Simulation summary

compound & space group & theory & remark & K/G & speed of sound (longitudinal) [km s⁻¹] & transverse sound velocity [km s⁻¹] & mean sound velocity vm [km s⁻¹] & Debye temperature (ΘD) [K] & κL,min [W/m-K] & lab value \\
\hline
SrCrTeO₆ & P312 & r2SCAN & - & 2.23 & 5.82 & 3.09 & 3.45 & 430 & 1.2 & - \\
ScZr₃Ti₂ & P6̄2m & r2SCAN & metallic, and in good metals electrons carry most of the heat & 2.26 & 5.08 & 2.68 & 3.00 & 319 & 0.74 & - \\
sillimanite (Al₂SiO₅) & - & r2SCAN & - & 1.84 & 9.61 & 5.39 & 6.00 & 819 & 2.4 & longitudinal speed of sound 9.543 km/s (sillimanite, single crystal, 298 K, Hill average from single-crystal elastic constants, Brillouin scattering), transverse speed of sound 5.417 km/s (sillimanite, single crystal, Voigt average of single-crystal stiffnesses, Brillouin scattering), mean speed of sound 5.927 km/s (measured elastic constants), Debye temperature 772 K (sillimanite, from elastic constants) \\
Ba2DyNbO6 & Fm-3m & r2SCAN & - & 1.75 & 6.23 & 3.55 & 3.95 & 475 & 1.2 & - \\
Ba₃Ga₂(HPO₃)₆ & R3̄ & r2SCAN & - & 1.92 & 5.36 & 2.97 & 3.31 & 420 & 1.1 & - \\
Ba2NiN2 & I4/mmm & r2SCAN & - & 2.45 & 4.22 & 2.17 & 2.43 & 261 & 0.62 & - \\
ZnSe & P6₃mc & r2SCAN & - & 2.17 & 4.47 & 2.39 & 2.67 & 280 & 0.64 & ZnSe (F-43m): longitudinal speed of sound 4.37 km/s, transverse speed of sound 2.46 km/s, Debye temperature 278.5 K (from elastic constants, ultrasonic elastic constants at low temperature) \\
Y₂MnGa₆ & Fm3̄m & r2SCAN & metallic, and in good metals electrons carry most of the heat & 1.87 & 4.67 & 2.61 & 2.91 & 327 & 0.79 & - \\
Sc₄IrZn₂Ga & R3̄m & r2SCAN & metallic, and in good metals electrons carry most of the heat & 1.87 & 5.15 & 2.87 & 3.20 & 364 & 0.89 & - \\
C13H21ClO4 & P-1 & r2SCAN+rVV10 & - & 2.45 & 3.57 & 1.83 & 2.05 & 300 & 0.97 & - \\
Ni₅Sb(PO₄)₆ & R3 & r2SCAN+U & - & 2.07 & 6.71 & 3.63 & 4.05 & 528 & 1.5 & - \\
ZnNb₆S₈ & P3̄ & r2SCAN & metallic, and in good metals electrons carry most of the heat & 1.52 & 5.73 & 3.39 & 3.76 & 426 & 1.0 & - \\
LiSr₃TaO₆ & R3̄c & r2SCAN & - & 1.92 & 5.43 & 3.01 & 3.36 & 414 & 1.1 & - \\
ordered Ba₀.₆₂₅Sr₀.₃₇₅ & Cmmm & r2SCAN & metallic, and in good metals electrons carry most of the heat & 1.51 & 2.35 & 1.40 & 1.55 & 117 & 0.18 & - \\
CaCo₂B₂ & I4/mmm & r2SCAN & metallic, and in good metals electrons carry most of the heat & 1.32 & 6.83 & 4.19 & 4.63 & 596 & 1.6 & - \\
rubidium-intercalated graphite (RbC₈) & - & r2SCAN & metallic, and in good metals electrons carry most of the heat & 1.43 & 8.98 & 5.40 & 5.97 & 750 & 2.0 & Debye temperature 361.9 K (calorimetric, low-temperature calorimetry) \\
SrMg₅In₇ & Imm2 & r2SCAN & metallic, and in good metals electrons carry most of the heat & 2.28 & 3.60 & 1.89 & 2.12 & 216 & 0.48 & - \\
Fe₃TiSn₂(PO₄)₆ & R3 & r2SCAN+U & - & 1.39 & 5.78 & 3.50 & 3.87 & 492 & 1.3 & - \\
Cu2In2Se3S & C2 & r2SCAN & - & 2.63 & 4.20 & 2.11 & 2.37 & 245 & 0.57 & - \\
SrYCuSe₂S & Cmcm & r2SCAN & - & 1.77 & 4.45 & 2.53 & 2.81 & 293 & 0.65 & - \\
C₄H₆CdO₆ & P1̄ & r2SCAN+rVV10 & - & 2.32 & 4.39 & 2.29 & 2.57 & 359 & 1.1 & - \\
CaMg₄Ge₃ & P4/mmm & r2SCAN & metallic, and in good metals electrons carry most of the heat & 1.55 & 5.51 & 3.24 & 3.59 & 382 & 0.85 & - \\
RuZn₃ & Pm3̄m & r2SCAN & metallic, and in good metals electrons carry most of the heat & 2.33 & 5.21 & 2.72 & 3.05 & 382 & 1.1 & - \\
MnPd₆Ga₂ & C2/m & r2SCAN & metallic, and in good metals electrons carry most of the heat & 4.72 & 4.48 & 1.82 & 2.06 & 251 & 0.75 & - \\
CdH₁₀C₈O₁₂ & P1̄ & r2SCAN+rVV10 & - & 2.06 & 4.71 & 2.55 & 2.85 & 402 & 1.2 & - \\
Ge(PO4)F & Pnma & r2SCAN & - & 1.47 & 6.85 & 4.09 & 4.53 & 607 & 1.7 & - \\
CuAu₂Zn₄ & R3̄m & r2SCAN & metallic, and in good metals electrons carry most of the heat & 7.52 & 3.53 & 1.19 & 1.35 & 160 & 0.52 & - \\
Hf₂ZrMo & P4/mmm & r2SCAN & metallic, and in good metals electrons carry most of the heat & 3.40 & 3.84 & 1.77 & 1.99 & 216 & 0.55 & - \\
Sr₂ScWO₆ & R3̄ & r2SCAN+U & - & 3.44 & 6.00 & 2.75 & 3.09 & 392 & 1.2 & - \\
BaSrGa₃ & Cmcm & r2SCAN & metallic, and in good metals electrons carry most of the heat & 1.63 & 3.32 & 1.93 & 2.14 & 206 & 0.42 & - \\
Mg6AgIn5 & Cmmm & r2SCAN & metallic, and in good metals electrons carry most of the heat & 2.67 & 3.80 & 1.90 & 2.13 & 227 & 0.54 & - \\
La₃AgSiS₇ & P6₃ & r2SCAN & - & 1.96 & 4.90 & 2.70 & 3.01 & 315 & 0.71 & - \\